According to DFT-r2SCAN, In4NAs2Sb (space group R3m) has a cell parameter a of 4.192 Å, a cell parameter along the c axis of 41.91 Å, a ρ of 5.818 g/cc and an average nearest-neighbour interatomic distance of 2.488 Å.
According to HSE06+D3, hexagonal ordered BCl<sub>1.5</sub>I<sub>1.5</sub> (space group P-6, hexagonal) (P = 1.5 GPa) has a cell parameter a of 6.663 Å, a cell parameter along the c axis of 6.492 Å, a ρ of 3.384 g/cc, an average nearest-neighbour interatomic distance of 1.915 Å, a shortest Cl–neighbor distance in the first coordination shell of 1.733 Å and a longest Cl–neighbour distance in the first coordination sphere of 1.733 Å.
At the DFT-r2SCAN level, NbGeC2 (space group P3m1) (-1% biaxial strain in the (0001) plane) shows a cell parameter a of 3.270 Å, a cell parameter along the c axis of 22.40 Å, a ρ of 6.070 g/cc, an average nearest-neighbour interatomic distance of 2.016 Å, a shortest C–neighbor distance in the first coordination shell of 1.990 Å and a longest C–neighbour distance in the first coordination sphere of 2.174 Å.
When MnCO3 (rhodochrosite, R-3c) is measured, the density is 3.7 g/cm³ (at STP). According to DFT-PBEsol, MnCO3 (manganese carbonate) (space group P2/c) (FM configuration) has a cell parameter a of 3.787 Å, a b-axis lattice constant of 4.775 Å, a cell parameter along the c axis of 6.035 Å, a ρ of 3.639 g/cc and an average nearest-neighbour interatomic distance of 1.461 Å.
According to r²SCAN+rVV10, trigonal NiSb<sub>4</sub>Te<sub>7</sub> (space group P-3m1, trigonal) (P = 4 GPa) has a cell parameter a of 4.076 Å, a cell parameter along the c axis of 22.83 Å, a ρ of 7.275 g/cc, an average nearest-neighbour interatomic distance of 2.896 Å, a shortest Te–neighbor distance in the first coordination shell of 2.680 Å and a longest Te–neighbour distance in the first coordination sphere of 3.092 Å.
At the DFT-r2SCAN level, orthorhombic Ni<sub>3</sub>GeSe<sub>4</sub> (space group Fmm2, orthorhombic) shows a cell parameter a of 7.624 Å, a b-axis lattice constant of 7.639 Å, a cell parameter along the c axis of 10.83 Å, a ρ of 5.946 g/cc and an average nearest-neighbour interatomic distance of 2.320 Å.
Measurements on BaOsF6 (R-3) find a = 7.329, c = 7.266 Å (single crystal, 100 K, single-crystal X-ray diffraction). According to DFT-PBEsol, BaOsF6 (space group R-3) has a cell parameter a of 7.428 Å, a cell parameter along the c axis of 7.202 Å, a ρ of 6.393 g/cc and an average nearest-neighbour interatomic distance of 2.052 Å.
When Cu6Sn5 (C2/c) is measured, a = 11.022, b = 7.282, c = 9.827 Å (on the paper's own axes). When Cu6Sn5 (η, P63/mmc) is measured, the density is 8.27 g/cm³. At the DFT-PBEsol level, monoclinic Cu<sub>6</sub>Sn<sub>5</sub> shows a cell parameter a of 10.88 Å, a b-axis lattice constant of 7.258 Å, a cell parameter along the c axis of 9.786 Å, a ρ of 8.475 g/cc, an average nearest-neighbour interatomic distance of 2.578 Å and an interaxial angle β in the conventional cell of 98.84 °.
At the DFT-r2SCAN level, monoclinic In<sub>4</sub>GaAlN<sub>3</sub>As<sub>3</sub> (space group Cm, monoclinic) shows a cell parameter a of 6.534 Å, a b-axis lattice constant of 11.30 Å, a cell parameter along the c axis of 6.357 Å, a ρ of 5.824 g/cc, an average nearest-neighbour interatomic distance of 2.167 Å and an interaxial angle β in the conventional cell of 90.27 °.
According to DFT-HSE06, tetragonal SrPbSn<sub>2</sub>O<sub>6</sub> (space group I-42m, tetragonal) has a cell parameter a of 5.690 Å, a cell parameter along the c axis of 8.239 Å, a ρ of 7.821 g/cc and an average nearest-neighbour interatomic distance of 2.166 Å.
When C6H12N2O4 (P-1) is measured, a = 5.068, b = 5.592, c = 7.247 Å (single crystal, 120 K, single-crystal X-ray diffraction, on the paper's own axes). At the HSE06+D3 level, triclinic C<sub>6</sub>H<sub>12</sub>N<sub>2</sub>O<sub>4</sub> (space group P-1, triclinic) (P = 2 GPa) shows a cell parameter a of 4.864 Å, a b-axis lattice constant of 5.453 Å, a cell parameter along the c axis of 7.034 Å, a ρ of 1.627 g/cc, an average nearest-neighbour interatomic distance of 1.113 Å and a shortest N–neighbor distance in the first coordination shell of 1.028 Å.
Measurements on unstrained Sr2MoO4 (K2MgF4 type, I4/mmm) find a = 3.92, c = 12.84 Å. According to DFT-r2SCAN, layered perovskite Sr<sub>2</sub>MoO<sub>4</sub> (space group I4/mmm, tetragonal) (+2% uniaxial strain parallel to [001]) has a cell parameter a of 3.882 Å, a cell parameter along the c axis of 13.22 Å, a ρ of 5.585 g/cc, an average nearest-neighbour interatomic distance of 2.155 Å, a shortest Mo–neighbor distance in the first coordination shell of 1.941 Å and a longest Mo–neighbour distance in the first coordination sphere of 2.144 Å.
According to DFT-HSE06, Zn4Si3GeO12 (space group P-1) (at 7.5 GPa) has a cell parameter a of 4.815 Å, a b-axis lattice constant of 4.916 Å, a cell parameter along the c axis of 6.999 Å, a ρ of 6.117 g/cc, an average nearest-neighbour interatomic distance of 1.820 Å and a shortest O–neighbor distance in the first coordination shell of 1.748 Å.
At the r²SCAN+D3(BJ) level, rhombohedral Pt<sub>2</sub>S<sub>3</sub> (space group R-3m, rhombohedral) shows a cell parameter a of 3.571 Å, a cell parameter along the c axis of 48.52 Å, a ρ of 9.042 g/cc, an average nearest-neighbour interatomic distance of 2.357 Å, a shortest S–neighbor distance in the first coordination shell of 2.306 Å and a longest S–neighbour distance in the first coordination sphere of 2.394 Å.
According to DFT-r2SCAN, orthorhombic LaTeO (space group Cmce, orthorhombic) has a cell parameter a of 14.12 Å, a b-axis lattice constant of 6.357 Å, a cell parameter along the c axis of 6.349 Å, a ρ of 6.587 g/cc, an average nearest-neighbour interatomic distance of 2.553 Å and a shortest O–neighbor distance in the first coordination shell of 2.434 Å.
Measurements on TiPd2 (I4/mmm) find a = 3.24, c = 8.48 Å (MoSi2 type). According to DFT-r2SCAN, tetragonal TiPd<sub>2</sub> (space group I4/mmm, tetragonal) has a cell parameter a of 3.248 Å, a cell parameter along the c axis of 8.691 Å, a ρ of 9.442 g/cc, an average nearest-neighbour interatomic distance of 2.672 Å, a shortest Pd–neighbor distance in the first coordination shell of 2.672 Å and a longest Pd–neighbour distance in the first coordination sphere of 3.248 Å.
According to DFT-HSE06, Lu2Cu2SrPbS6 (space group Amm2) has a cell parameter a of 10.05 Å, a b-axis lattice constant of 3.897 Å, a cell parameter along the c axis of 12.98 Å, a ρ of 6.296 g/cc, an average nearest-neighbour interatomic distance of 2.504 Å and a shortest Sr–neighbor distance in the first coordination shell of 2.973 Å.
At the r²SCAN+D3(BJ) level, orthorhombic C<sub>5</sub>H<sub>10</sub>CdN<sub>4</sub>O<sub>4</sub>S<sub>2</sub> (space group P2<sub>1</sub>2<sub>1</sub>2<sub>1</sub>, orthorhombic) (P = 4 GPa) shows a cell parameter a of 7.982 Å, a b-axis lattice constant of 8.960 Å, a cell parameter along the c axis of 13.79 Å, a ρ of 2.469 g/cc, an average nearest-neighbour interatomic distance of 1.205 Å and a shortest C–neighbor distance in the first coordination shell of 1.083 Å.
At the DFT-r2SCAN level, monoclinic Lu<sub>3</sub>ScGe<sub>4</sub> (space group Cm, monoclinic) (ε<sub>biax</sub> = -1% in the (010) plane) shows a cell parameter a of 8.156 Å, a b-axis lattice constant of 7.734 Å, a cell parameter along the c axis of 5.517 Å, a ρ of 8.836 g/cc, an average nearest-neighbour interatomic distance of 2.727 Å and a shortest Ge–neighbor distance in the first coordination shell of 2.638 Å.
At the DFT-r2SCAN level, orthorhombic Pd<sub>5</sub>Au (space group Cmmm, orthorhombic) shows a cell parameter a of 3.976 Å, a b-axis lattice constant of 11.82 Å, a cell parameter along the c axis of 3.932 Å, a ρ of 13.10 g/cc and an average nearest-neighbour interatomic distance of 2.771 Å.
According to DFT-PBEsol, tetragonal FeMnPt<sub>3</sub>Ni (space group P4mm, tetragonal) (P = 4 GPa) (remark: not the ground state) has a cell parameter a of 2.674 Å, a cell parameter along the c axis of 10.91 Å, a ρ of 16.07 g/cc, an average nearest-neighbour interatomic distance of 2.616 Å, a shortest Fe–neighbor distance in the first coordination shell of 2.617 Å and a longest Fe–neighbour distance in the first coordination sphere of 2.674 Å.
Experiment gives Ca3NiMnO6 (R-3c) a = 9.096, c = 10.567 Å (K4CdCl6 type). According to DFT-r2SCAN, rhombohedral Ca<sub>3</sub>NiMnO<sub>6</sub> (space group R-3c, rhombohedral) (remark: not the ground state) has a cell parameter a of 9.124 Å, a cell parameter along the c axis of 10.51 Å, a ρ of 4.338 g/cc and an average nearest-neighbour interatomic distance of 2.045 Å.
According to DFT-PBEsol, orthorhombic Fe<sub>6</sub>Co<sub>2</sub>Pt<sub>3</sub>Ni (space group Amm2, orthorhombic) has a cell parameter a of 3.548 Å, a b-axis lattice constant of 5.247 Å, a cell parameter along the c axis of 15.66 Å, a ρ of 12.50 g/cc, an average nearest-neighbour interatomic distance of 2.487 Å and a shortest Fe–neighbor distance in the first coordination shell of 2.404 Å.
Measurements on La3FeGaS7 (P63) find a = 10.18, c = 6.022 Å (173 K, X-ray diffraction). At the DFT-PBEsol level, La3FeGaS7 (space group P63) (no spin) shows a cell parameter a of 9.738 Å, a cell parameter along the c axis of 6.238 Å, a ρ of 4.971 g/cc and an average nearest-neighbour interatomic distance of 2.424 Å.